C6H11N3O3 (P21): calculated and measured properties

### Volume
| source | value | notes |
|---|---|---|
| experiment | 9.46 Å³/atom | 296 K, diffraction |
| r2SCAN+rVV10 | 8.88 Å³/atom | calculated |